DFT results

Compound	Symmetry	System	Functional	Remark	Result	experiment
Al2Te5	C2/m	-	GGA-PBEsol	doubtful	unit-cell parameter c 5.191 Å	a = 13.593, b = 4.153, c = 9.839 Å (cell quoted from ICSD 78941, on the paper's own axes)
MgO4	P2/m	-	r²SCAN	doubtful	unit-cell parameter c 6.950 Å; β (conventional cell) 96.83 °	-
Mg6SnAl	P4/mmm	biaxial ε_∥ = +1%, (100) plane	r²SCAN	-	unit-cell parameter c 8.864 Å; volumetric mass density 2.803 g/cm³; ⟨d_NN⟩ 3.079 Å; shortest bond length from Mg to its first coordination sphere 3.064 Å; largest Mg–ligand distance in the first coordination shell 3.191 Å; relative change in the (100) interplanar spacing -0.649 %	-
LaY3Ag4O4	I4mm	biaxial ε_∥ = -1%, (100) plane	r²SCAN	-	unit-cell parameter c 14.96 Å; volumetric mass density 6.635 g/cm³; ⟨d_NN⟩ 2.444 Å; shortest bond length from Y to its first coordination sphere 2.215 Å; largest Y–ligand distance in the first coordination shell 2.216 Å; relative change in the (100) interplanar spacing 0.457 %	-
ordered Al2Sn0.5Ge0.5Te	I-4	under uniaxial strain of -2.4% in the [110] direction	HSE	-	unit-cell parameter c 12.39 Å; volumetric mass density 4.091 g/cm³; ⟨d_NN⟩ 2.545 Å; shortest bond length from Ge to its first coordination sphere 2.454 Å; largest Ge–ligand distance in the first coordination shell 2.467 Å; strain averaged over the two transverse directions 0.565 %	-
Ir2SnB2	I4/mmm	-	r²SCAN	doubtful	unit-cell parameter c 12.06 Å	-
chalcopyrite CuAlTe2	-	under uniaxial strain of -1.6% in the [100] direction	HSE	-	unit-cell parameter c 12.08 Å; volumetric mass density 5.216 g/cm³; ⟨d_NN⟩ 2.607 Å; shortest bond length from Cu to its first coordination sphere 2.599 Å; largest Cu–ligand distance in the first coordination shell 2.601 Å; strain averaged over the two transverse directions 0.637 %	unstrained CuAlTe2 (chalcopyrite, I-42d): a = 5.96, c = 11.77 Å (298 K), density 5.5 g/cm³
Ca2RuAu3O6	C2/m	-	r²SCAN	doubtful	unit-cell parameter c 6.427 Å; average distance from the Au site to its 2 nearest neighbors 2.018 Å	-
Bi2CN2O2	P-3m1	biaxial ε_∥ = -2.4%, (10-10) plane	HSE	-	unit-cell parameter c 7.994 Å; volumetric mass density 7.632 g/cm³; ⟨d_NN⟩ 1.802 Å; shortest bond length from N to its first coordination sphere 1.223 Å; largest N–ligand distance in the first coordination shell 1.223 Å; relative change in the (10-10) interplanar spacing 2.808 %	-
AuAlS2	R3m	-	HSE	doubtful: two programs disagree under PBEsol	unit-cell parameter c 20.56 Å	-
D022 VPt3	I4/mmm	biaxial ε_∥ = -1.5%, (100) plane	r²SCAN	-	unit-cell parameter c 7.793 Å; volumetric mass density 18.13 g/cm³; ⟨d_NN⟩ 2.718 Å; shortest bond length from Pt to its first coordination sphere 2.712 Å; largest Pt–ligand distance in the first coordination shell 2.778 Å; relative change in the (100) interplanar spacing 1.675 %	unstrained VPt3 (I4/mmm): a = 3.846, c = 7.796 Å
MgHg2Zn3Te6	P3m1	-2.4% biaxial strain in the (10-10) plane	HSE	-	unit-cell parameter c 21.56 Å; volumetric mass density 6.188 g/cm³; ⟨d_NN⟩ 2.684 Å; shortest bond length from Hg to its first coordination sphere 2.777 Å; largest Hg–ligand distance in the first coordination shell 2.789 Å; relative change in the (10-10) interplanar spacing 2.193 %	-
tetragonal Mo2B	I4/mcm	-3% biaxial strain in the (100) plane	r²SCAN	-	unit-cell parameter c 4.615 Å; volumetric mass density 9.530 g/cm³; ⟨d_NN⟩ 2.328 Å; shortest bond length from Mo to its first coordination sphere 2.338 Å; largest Mo–ligand distance in the first coordination shell 3.016 Å; relative change in the (100) interplanar spacing 2.702 %	unstrained Mo2B (tetragonal I4/mcm): a = 5.547, c = 4.739 Å (0 K); unstrained Mo2B (tetragonal, I4/mcm): density 9.2 g/cm³ (298 K)
ScCr4C4	I4/m	under uniaxial strain of +1% in the [110] direction	r²SCAN	-	unit-cell parameter c 3.063 Å; volumetric mass density 5.400 g/cm³; ⟨d_NN⟩ 1.959 Å; shortest bond length from C to its first coordination sphere 1.886 Å; largest C–ligand distance in the first coordination shell 1.951 Å; strain averaged over the two transverse directions -0.387 %	-
C4H11NO2	P21/c	-	r2SCAN+D3(BJ)	-	unit-cell parameter c 10.25 Å; volumetric mass density 1.294 g/cm³; ⟨d_NN⟩ 1.083 Å; β (conventional cell) 123.5 °; shortest bond length from C to its first coordination sphere 1.090 Å; largest C–ligand distance in the first coordination shell 1.529 Å	-
YbNi2As2	I4/mmm	+2% biaxial strain in the (100) plane	r²SCAN	doubtful	unit-cell parameter c 10.10 Å	-